DFT results

Within DFT-PBEsol, the (11-20) surface of BaCaZn2Sn2 (space group P-3m1) (7.0 Å film) is found to have a WF of 3.77 eV.

PbGeSn4S4TeSe (space group Cm) was studied in DFT (r2SCAN), where its formation enthalpy equals -0.37 eV per atom.

a (1 0 0)-oriented Ti5Zn2Al surface (space group I4/mmm) (7.9 Å thick) was studied in DFT-PBEsol, where its WF equals 3.97 eV.

Within DFT-PBEsol, Ti2Co (space group I4/mcm) is found to have a cell volume per atom of 14.3 Å³ per atom. In the lab, Ti2Co (Fd-3m) shows a volume of 12.70 Å³/atom (diffraction).

Within DFT (r2SCAN), Co2Cu2Al (space group I4/mmm) (remark: doubtful: it relaxed to a cell whose proportions differ from the given one's by over 8%) is found to have a B_0 of 159 GPa.

Within HSE12, Zr3Pd4SbPAs2 (space group Fmm2) (remark: doubtful: it includes the strain energy of another functional's geometry) is found to have a Zr3Pd4Sb2As2–Zr3Pd4P2As2 mixing energy (I-42m endmembers as reference) of 10.26 meV per atom.

Within r2SCAN+D3(BJ), a sheet of Zr3S5Te (space group P31m) (layer count 1) is found to have a CBM depth below vacuum of 5.10 eV.

MoW3 (space group Fm-3m) was studied in DFT-PBEsol, where its transverse acoustic velocity v_T in polycrystalline form equals 2.942 km s⁻¹ and its Debye temperature derived from elastic moduli equals 391.2 K.

Within DFT-PBEsol, CrMoFe (space group Cmmm) is found to have a calculated density of 9.042 g/cm3, a mean nearest-neighbor separation of 2.513 Å, a cell length a of 4.047 Å, a unit cell dimension b of 12.36 Å, a unit-cell parameter c of 2.993 Å and a mean interatomic distance between chromium and its 8 nearest neighbouring atoms of 2.541 Å.

HfTi3C2Se2 (space group P3m1) was studied in DFT (r2SCAN), where its cell length a equals 3.318 Å and its unit-cell parameter c equals 11.81 Å.

Within DFT (r2SCAN), Na on the K site in potassium hexafluorobromate (KBrF6) (space group R-3m) (1 out of 8) is found to have a substitution energy E_sub of 0.85 eV.

Within SG4, a (1 1 0)-oriented SrCaHgAs2 surface (space group Cmc2_1) (12.7 Å thick) (remark: doubtful: it includes the strain energy of another functional's geometry) is found to have a γ_surf of 0.88 J/m^2.